Y4AsN2Se (space group P2/m) by r2SCAN -> bulk modulus 116 GPa
Fe4 Ni1 Pd4 (space group #139) by optB86b-vdW -> magnetic moment 1.5 μB/atom
Br7 Cl1 Nb2 (space group #8) by r2SCAN (remark: doubtful) -> hole mass (harmonic mean over directions) 4.516 m_e
Cd5HgS3TeSe2 (space group Cm), -2.4% biaxial strain in the (001) plane by PBEsol -> volume 27 Å³/atom
Al3 As1 P2 (space group #156), at 2 GPa by GW (G0W0@LDA) -> computed band gap 1.8 eV
hexagonal terbium sesquioxide, +2% biaxial strain in the (0001) plane by PBEsol+SOC -> magnetic moment 2.4 μB/atom
C8H20Cu2I2N4S4 (space group P-1), at 2 GPa by r2SCAN+D3(BJ) -> volume 11 Å³/atom [lab value: C8H20Cu2I2N4S4 (P-1) at ambient pressure: volume = 12.75 Å³/atom (296 K, diffraction)]
Hg1 Ni7 (space group #225) by TM -> density of states within about 0.2 eV of the Fermi level 1.244 states/eV per atom, spin polarisation near the Fermi level -72.83 %, largest spin moment on one atom 0.677 μB
Cd1 Hg7 S5 Se3 (space group #156) by Stillinger-Weber (force field) -> volume 26 Å³/atom
Hf1 Mn2 O8 Te1 (space group #65), spins ferromagnetic by PBEsol+SOC -> magnetic moment 0.5 μB/atom
C2 Sn1 Zn1 Zr4 (space group #187) by BEEF-vdW (remark: doubtful: it includes the strain energy of another functional's geometry) -> formation energy -0.7 eV/atom
GaAl7P2As6 (space group Pm), +1% biaxial strain in the (100) plane by GFN1-xTB (tight binding) -> energy relative to the unstrained cell 1.376 meV/atom, mean in-plane stress, positive in tension 1.010 GPa
Hf1 Ta3 V4 (space group #65) by MACE-MPA-0 (machine-learned potential) -> shear modulus (Hill average) 36.95 GPa, Young's modulus (Hill average) 102.2 GPa, Poisson's ratio (Hill average) 0.382, longitudinal speed of sound in a polycrystal 4.052 km/s, transverse speed of sound in a polycrystal 1.769 km/s, elastic Debye temperature 234.8 K
Ca3 Co1 Mn2 Ru3 Sb6 (space group #22) by MACE-MPA-0 (machine-learned potential) -> formation energy -0.3 eV/atom
Al1 Ga1 Ni6 Si4 (space group #191) by PET-OMat-S (machine-learned potential) -> volume 13 Å³/atom
PbMgSe2 (space group R-3m), P-1 order with 50% unlike pairs by GAM (remark: doubtful: it includes the strain energy of another functional's geometry) -> energy relative to the C2/m order -23.19 meV/atom
V2Al (space group I4/mmm) by PBEsol -> formation energy -0.2 eV/atom
Si1 Ti2 (space group #140) by r2SCAN -> density 4.444 g/cm³, mean distance to the nearest neighbour 2.573 Å, lattice constant a 6.134 Å, lattice constant c 4.919 Å, mean distance from the Si site to its 10 nearest neighbours 2.595 Å
Ag2 Au1 Ni1 (space group #123) by HISS+SOC -> mean Fermi velocity 8.381 10⁵ m/s
Ag1 Au2 Pb1 (space group #36), -2.25% biaxial strain in the (100) plane, other dimensions held by PBEsol -> mean distance to the nearest neighbour 2.783 Å, shortest distance from Ag to its first shell of neighbours 2.759 Å, longest distance from Ag to its first shell of neighbours 3.316 Å
La2 Ni1 O6 Sn1 (space group #123), at 6 GPa by LDA -> computed band gap 0.0 eV
Al3 Co2 Cu2 (space group #107) by r2SCAN -> density of states within about 0.2 eV of the Fermi level 0.421 states/eV per atom, spin polarisation near the Fermi level -16.56 %, largest spin moment on one atom 0.857 μB
tetragonal bismuth oxide bromide (space group #129), -4.5% biaxial strain in the (001) plane by rev-vdW-DF2 -> onset of strong absorption (10 per μm) 3.555 eV, reflectance at 589 nm 23.20 %, refractive index at 589 nm 2.859, extinction coefficient at 589 nm 0.000, refractive index at 193 nm 1.705, extinction coefficient at 193 nm 2.233 [lab value: BiOBr (layered BiOBr, P4/nmm): refractive index = 2.2 (nanostructure, at 1550 nm, in the basal plane, spectral ellipsometry)]
As4 Hg1 Mg1 Sn2 (space group #82) by GAM -> formation energy 0.0 eV/atom
C$_{12}$H$_{10}$Cl$_{2}$ZnN$_{2}$O$_{4}$ (space group #2) by r2SCAN -> computed band gap 2.6 eV
B4 Cd1 Mg1 (space group #47) by BLYP -> computed band gap 0.0 eV
In1 Mg1 Sb1 (space group #160) by PET-OMAD-S (machine-learned potential) -> lowest optical phonon at the zone centre (negative if imaginary) 54.66 cm⁻¹
Al1 Ni2 Pt1 Sc4 (space group #166), -1.5% biaxial strain in the (0001) plane, other dimensions held by HSE06 -> computed band gap 0.0 eV
KBaP (space group F-43m) by GW (G0W0@r2SCAN) -> computed smallest direct gap 2.270 eV
Al1 Ni4 Sc2 Si3 (space group #115) by PET-OMat-S (machine-learned potential) -> formation energy -0.8 eV/atom
WZr2Mo2C5 (space group R3m) by PET-OMAD-S (machine-learned potential) -> shear modulus (Hill average) 118.0 GPa, Young's modulus (Hill average) 310.2 GPa, elastic constant C11 444.6 GPa, elastic constant C12 192.4 GPa, elastic constant C13 202.4 GPa, elastic constant C33 430.4 GPa
Zr4Ir2Co (space group R-3m) by PBEsol -> volume 19 Å³/atom